- InSe in R3m, two-dimensional structure, 1 monolayer: r²SCAN+rVV10 conduction band minimum below the vacuum level 4.2 eV; vs measured: InSe (layered, R3m): electron affinity = 4.45 eV (few layers)
- PbGeSSe in Pmn21, (100) surface, 4.1 Å film: HSE06 conduction band minimum below the vacuum level 3.4 eV
- wakefieldite (YVO₄), (110)-oriented surface, 5.0 Å thick layer: LDA+U conduction band minimum below the vacuum level 4.4 eV
- AgRhO2 in P63/mmc, (10-10) surface, 5.3 Å film: PBEsol conduction band minimum below the vacuum level 4.6 eV
- ordered Mg₀.₂Zn₀.₈O (100) surface in C2/m, 17.4 Å thick layer: r2SCAN conduction band minimum below the vacuum level 4.7 eV; vs measured: Mg0.2Zn0.8O (P63mc): electron affinity = 3.7 eV (film, UPS and UV-vis Tauc gap)
- ordered In₀.₅Al₀.₅P₀.₅Sb₀.₅ (112̄0) surface in R3m, 8.4 Å thick layer: PBEsol conduction band minimum below the vacuum level 4.1 eV
- SnBiSbTe4 in R3m, sheet, 1 layer: rev-vdW-DF2 (remark: doubtful) conduction band minimum below the vacuum level 4.6 eV
- AlCl3, sheet: r2SCAN conduction band minimum below the vacuum level 2.1 eV
- YScN₂ (110) surface in P4/mmm, 9.5 Å thick layer: HSE03 conduction band minimum below the vacuum level 2.7 eV
- CaMgO₄ (001) surface in P2₁/c, 7.8 Å thick layer: PBEsol conduction band minimum below the vacuum level 1.6 eV
- scheelite HfGeO₄ (001) surface, 10.6 Å thick layer: PBEsol conduction band minimum below the vacuum level 3.9 eV
- ordered Al₀.₇₅In₀.₂₅As₀.₂₅Sb₀.₇₅ (112̄0) surface in R3m, 8.7 Å thick layer: PBEsol conduction band minimum below the vacuum level 4.2 eV